DFT results

Crystal & Space group & System & Theory & Remark & Result & experiment \\
\hline
MnReIr8 & P4/m & spins parallel & DFT (PBEsol) & - & lattice constant a 6.026 Å; lattice constant c 3.816 Å; density 21.32 g/cm³; mean distance to the nearest neighbour 2.674 Å & - \\
Ni4Cu5Sn3 & No. 156 & (11-20) biaxial strain, ε = -0.5% & HSE06 hybrid DFT & - & volume 13.4 Å³ per atom & - \\
ZrNbPt12Sb2 & No. 139 & - & DFT (PBEsol) & - & elastic constant C33 321.4 GPa; elastic constant C44 82.56 GPa; Poisson's ratio (Hill average) 0.374; longitudinal speed of sound in a polycrystal 4.201 km/s; transverse speed of sound in a polycrystal 1.883 km/s; elastic Debye temperature 250.6 K & - \\
Cd3S2Te & No. 8 & ordered variant in Cm & MACE-MPA-0+D3(BJ) (machine-learned potential) & - & volume 28.1 Å³ per atom & - \\
BaCa2Al & No. 63 & - & HSE06 hybrid DFT & without LO-TO splitting & top optical phonon 198 cm⁻¹ & - \\
CdFe2O4 & Imma & - & r2SCAN meta-GGA & - & energy of formation -1.48 eV per atom & CdFe2O4 (Fd-3m): formation enthalpy = -1069.8 kJ/mol, or -1.584 eV/atom \\
C12H10I2ZnN2O4 & No. 2 & - & HSE06+D3 & - & volume 12.3 Å³ per atom & - \\
KHgPS4 & No. 82 & - & HSE06 hybrid DFT & - & computed band gap 3.19 eV & - \\
YLiO2 & No. 194 & - & AM05 & - & volume 15.1 Å³ per atom & YLiO2 (P21/c): volume = 12.87 Å³/atom (diffraction) \\
YTi2Al4 & I4/mmm & - & SOGGA & - & density of states within about 0.2 eV of the Fermi level 1.026 states/eV per atom & - \\
In4BiAs2Sb & No. 21 & ordered variant in C222 & MACE-MPA-0 (machine-learned potential) & - & transverse speed of sound in a polycrystal 1.626 km/s; elastic Debye temperature 168.0 K & - \\
Hf4Ru5Li & No. 123 & - & DFT-LDA & doubtful: the average over energy may be far from the value at the Fermi level itself, and can even change the other way & density of states within about 0.2 eV of the Fermi level 0.705 states/eV per atom & - \\
Hg3TeSe2 & No. 36 & -1% [001] uniaxial strain & r2SCAN meta-GGA & - & volume 31.5 Å³ per atom & - \\
ReB3 (rhenium triboride) & No. 166 & (0001) biaxial strain, ε = +1.5% & r2SCAN meta-GGA & - & strain normal to the (0001) plane -1.255 % & - \\
InAsO4 (indium(III) arsenate) & No. 14 & - & rSCAN & - & computed smallest direct gap 1.266 eV & - \\
V4AlB5 & No. 38 & P = 1.5 GPa & DFT (PBEsol) & - & volume 9.3 Å³ per atom & - \\